First-principles data

C10H10Br4 in P2_1/c was studied in HISS, where its theoretical electronic band gap equals 4.24 eV.
Within GGA-PBEsol, SrMnSO6 in P312 is found to have a theoretical electronic band gap of 0.85 eV.
Within PBEsol+D3(BJ), HgCd5S4Te2 in P3m1 is found to have a theoretical electronic band gap of 0.00 eV.
Within HSE06, Cu2TiSe2Te in Imm2 is found to have a theoretical electronic band gap of 1.21 eV.
Within r2SCAN0, K2MnF4 in I4/mmm is found to have a theoretical electronic band gap of 5.05 eV.
Within BLYP, Cs2NbO3F in I4mm is found to have a theoretical electronic band gap of 1.67 eV.
Within r2SCANh, Ag3P11 in Cm ((100) in-plane biaxial strain of +1%) is found to have a theoretical electronic band gap of 1.54 eV.
Within HSE06, Ta2RhNi8 in C2/m is found to have a theoretical electronic band gap of 0.00 eV.
Experiment gives CaMoO4 (I41/a) a band gap of 3.79 eV (tetragonal scheelite, powder, UV-vis diffuse reflectance). scheelite-type CaMoO4 in I41/a was studied in LDA, where its theoretical electronic band gap equals 3.12 eV.
Within RS-DDH, Rb2GeCl4 in C2/m is found to have a theoretical electronic band gap of 4.74 eV.
ordered Cu2HgSn0.5Ge0.5Se4 in Amm2 (sheared by +0.75% between the [010] and [100] axes) was studied in r2SCANh, where its theoretical electronic band gap equals 0.30 eV.
Sr2Ge3Se8 in C2/m (under 1 GPa pressure) was studied in r²SCAN (remark: doubtful: the gap is so narrow that the bands may be crossed or inverted), where its theoretical electronic band gap equals 0.09 eV.
Within HSE06+D3, Bi2Si3S9 in P6_3/m is found to have a theoretical electronic band gap of 2.82 eV.
D03 Fe3Ge (ISPIN = 1) was studied in AM05, where its theoretical electronic band gap equals 0.00 eV.
Within GGA-PBEsol, BaCu3O4 in Cmmm (+2.25% [001] uniaxial strain) (remark: doubtful) is found to have a theoretical electronic band gap of 0.00 eV.
Within HSE12, Rh4Cu2In2BC in I4/mmm (+4.5% shear strain between [110] and [001]) is found to have a theoretical electronic band gap of 0.00 eV.